Calculated properties

In the lab, CuAsS (Pnma) shows a formation enthalpy of -64.3 kJ/mol, or -0.222 eV per atom (at 298 K, by electromotive force measurements). r2SCAN predicts that lautite (CuAsS) (Pnma) has a formation energy from the elements of -0.25 eV per atom. PBEsol gives YScN2 (P4/nmm) (2:2 superlattice) a formation energy from the elements of -1.93 eV per atom.